Formula  Space group  Case  Functional  Remark  Volume per atom [Å³ per atom]  measured
Ga2AlPAs2  #44  -  DFT (PBEsol)  -  21.9  -
Mo6CoIr  Pm-3  +0.75% biaxial strain in the (111) plane  DFT (PBE)  -  15.2  -
CsRbPb2I6  #123  at 6 GPa  DFT (PBEsol)  -  39.6  -
ordered Ta0.375Nb0.625C  #156  -  r2SCAN meta-GGA  -  11.6  -
B27 TiSi  -  -1% uniaxial strain along [010]  PET-OMat-S (machine-learned potential)  -  14.9  -
CoNiGeSi  #4  +1% biaxial strain in the (001) plane  PET-OMat-S (machine-learned potential)  -  12.0  -
VFeCoGe  F-43m  -2.25% uniaxial strain along [111]  PET-OMat-S (machine-learned potential)  -  11.8  -
Li2Pt5Zn5  #35  -1.5% biaxial strain in the (001) plane  DFT (PBEsol)  -  16.1  -
Ni4SiGe3  Pm  -0.8% biaxial strain in the (100) plane  PET-OMAD-S (machine-learned potential)  -  12.7  -
CdTe  -  -1% uniaxial strain along [111]  DFT (PBE)  -  36.6  unstrained CdTe (F-43m): volume 34.01 Å³/atom (diffraction)
KScPb2Se6  #38  -  DFT (PBEsol)  -  32.4  -
cubic perovskite KNiF3  -  -  MACE-MPA-0 (machine-learned potential)  -  13.5  -
FePtNi2  Pmm2  -1.5% biaxial strain in the (001) plane  SevenNet-0 (machine-learned potential)  -  12.3  -
zinc-blende BP  -  -  rVV10  -  12.0  volume 11.68 Å³/atom (diffraction)
bcc Ta  -  at 4 GPa  DFT (PBEsol)  -  17.3  Ta (Im-3m) at ambient pressure: volume 18.06 Å³/atom (diffraction)
NaFeO2  #12  -  DFT (PBE)  -  10.9  NaFeO2 (Pna21): volume 13.60 Å³/atom (diffraction)
C1b NiMnSb  -  +2.4% uniaxial strain along [001]  DFT (PBEsol)  -  16.5  unstrained NiMnSb (F-43m): volume 17.29 Å³/atom (diffraction)
wurtzite SiC  -  -  SCAN  -  10.3  volume 10.34 Å³/atom (diffraction)
NbMoO5  I4mm  -  CHGNet 0.3.0 (machine-learned potential)  -  19.1  -
ZrV2H4  #88  +3.6% biaxial strain in the (110) plane  MACE-MPA-0 (machine-learned potential)  -  8.8  -
tetragonal BaTiO3  -  -1.5% biaxial strain in the (100) plane  rigid-ion Morse (force field)  doubtful  12.7  unstrained BaTiO3 (P4mm): volume 12.86 Å³/atom (diffraction)
YAl4BN6  #156  -  DFT (PBE)  -  11.0  -
TlGaSeTe  #187  -  r2SCAN+rVV10  -  30.7  -
AlGa3N4  Cm  -  DFT-LDA  -  10.9  -